Calculated properties

hexagonal In3 Ni1 Y8 [P63mc] by GGA-PBE -> lattice constant a 10.46 Å, lattice constant c 6.976 Å
monoclinic O6 Ti2 Zr1 [C2] by GGA-PBEsol -> energy of formation -3.09 eV per atom
monoclinic Co1 Pt1 Ti2 Zr2 [C2/m], (100)-plane biaxial strain: -2% by EAM (force field) -> energy relative to the unstrained cell 7.423 meV/atom, mean in-plane stress, positive in tension -3.469 GPa
monoclinic Nb1 Pd1 S6 Ta1 [Cm] by vdW-DF2 -> density of states within about 0.2 eV of the Fermi level 0.153 states/eV per atom
rhombohedral N5 Sc3 Y2 [R-3m], (0001)-plane biaxial strain: +1% by r²SCAN -> computed band gap 0.27 eV
tetragonal Ag1 Hf2 [I4/mmm] by LDA -> lowest optical phonon at the zone centre (negative if imaginary) 111.4 cm⁻¹
orthorhombic Al8 Cu3 Pt1 [C222], biaxially strained by +1.5% in the (001) plane, cell otherwise fixed by GGA-PBEsol -> mean distance to the nearest neighbour 2.560 Å, shortest distance from Pt to its first shell of neighbours 2.491 Å, longest distance from Pt to its first shell of neighbours 2.621 Å
rhombohedral C3 N1 Ti4 [R-3m], (0001)-plane biaxial strain: -1% by CHGNet 0.3.0 (machine-learned potential) -> volume 9.9 Å³ per atom
trigonal Mn2 O6 Sc1 Y1 [P-3m1] by PET-OMat-S (machine-learned potential) -> volume 12.2 Å³ per atom
C54 TiGe2 [Fddd] by PET-OMAD-S (machine-learned potential) -> volume 15.5 Å³ per atom [expt.: volume = 15.97 Å³/atom (diffraction)]
Pb4SSe2Te [R3m], +1% biaxial strain in the (0001) plane, other dimensions held by GGA-PBE -> energy relative to the unstrained cell 1.862 meV/atom, mean in-plane stress, positive in tension 0.989 GPa
PdCo2Ni [Pmm2] by r²SCAN (remark: doubtful: it includes the strain energy of another functional's geometry) -> energy of formation 0.06 eV per atom
tausonite (SrTiO3), biaxially strained by +3% in the (001) plane, cell otherwise fixed by GGA-PBE -> mean electronic relative permittivity 6.355 [expt.: unstrained SrTiO3 (perovskite, Pm-3m): electronic permittivity = 5.2]
orthorhombic Co1 Ni3 Si8 [Cmmm], [100], [001] shear strain component = +2.25% by GGA-PBEsol -> density of states within about 0.4 eV of the Fermi level 0.194 states/eV per atom, energy relative to the unstrained cell 1.066 meV/atom, shear stress 1.089 GPa
rhombohedral Ge1 N2 Zn1 [R3m], at 6 GPa by LAK -> computed band gap 0.00 eV [expt.: Ge1 N2 Zn1 (Pna21) at ambient pressure: band gap = 3.2 eV]
simple cubic As by GGA-PBE -> bulk modulus 78 GPa [expt.: As (R-3m): bulk modulus = 63.1 GPa (298 K)]